First-principles data

With r²SCAN+rVV10, we obtain for the (0001) facet of Ba2LaCu2Si2 (space group No. 166) a surface energy of 0.38 J m⁻².
Calculations on Rb2SrF4 (space group Pbam) with r²SCAN+rVV10 yield a heat of formation of -3.46 eV/atom.
Calculations on Li4Zn2GaVS8 (space group No. 5) with r²SCAN+rVV10 yield an average volume per atom of 19.9 Å3/atom.
Calculations on ZnBeSiO4 (space group No. 146) with r2SCAN yield a magnetic moment of 0.00 Bohr magnetons per atom.
With r2SCAN, we obtain for the (201) facet of BaCuGe (space group No. 62) a surface energy of 0.59 J m⁻².
Calculations on the (10-13) surface of YPt2Al (space group P63/mmc) with r2SCAN yield a work function φ of 3.85 eV.
Calculations on Ta5Nb7 (space group Cmmm) with r2SCAN yield a heat of formation of 0.00 eV/atom.
Calculations on the (20-1) facet of B-type Sc2O3 with r2SCAN yield an ionization potential (IP) of 7.24 eV.
Calculations on MoFeSi (space group Cmcm) with r²SCAN+rVV10 yield a G of 142 GPa and a Young's modulus E of 356 GPa.
Calculations on Ba2(PO4)I (space group No. 57) with r²SCAN+rVV10 yield a heat of formation of -3.01 eV/atom.
With r²SCAN+rVV10, we obtain for CaNiAs (space group No. 109) a G of 45 GPa and a Young's modulus E of 115 GPa.
With r2SCAN, we obtain for ScFe2Si2 (space group No. 139) an average volume per atom of 14.4 Å3/atom. In the lab, ScFe2Si2 (Pbcm) shows a volume of 13.44 Å³/atom (diffraction).
Calculations on Fe3CoAl4 (space group No. 123) with r2SCAN yield a bulk modulus of 145 GPa.
With r2SCAN, we obtain for the (11-20) facet of Zr6Ru6OsAl (space group No. 148) a surface energy of 2.56 J m⁻².
Calculations on In2GaTe3 (space group No. 164) with r²SCAN+rVV10 yield a G of 14 GPa and a Young's modulus E of 36 GPa.
Calculations on Lu2Co2O7 (space group No. 227) with r2SCAN yield a bulk modulus of 221 GPa.
With r2SCAN, we obtain for Ti3MoN4 (space group No. 221) a computed bandgap energy of 0.00 eV.
With r²SCAN+rVV10, we obtain for Cs3Al12O5N9 (space group No. 111) an average volume per atom of 17.7 Å3/atom.
Calculations on Zr36TiAl17C18 (space group No. 187) with r2SCAN yield a magnetic moment of 0.04 Bohr magnetons per atom.
With r2SCAN, we obtain for VRe4C3 (space group No. 187) a heat of formation of -0.15 eV/atom.
With PBEsol, we obtain for Pt4Si7 (space group No. 227) a G of 25 GPa and a Young's modulus E of 73 GPa.
With r2SCAN, we obtain for CdBe4Te5 (space group No. 31) an average volume per atom of 24.8 Å3/atom.
Calculations on MnFe4Co6Si (space group Immm) with a learned potential, at 300 K with vibrations, on a structure that the potential relaxed and DFT didn't yield a volume at 300 K from a machine-learned potential including vibrational effects of 11.46 Å3/atom.
With r²SCAN+D4, we obtain for SbAsOSeS (space group No. 14) a heat of formation of -0.55 eV/atom.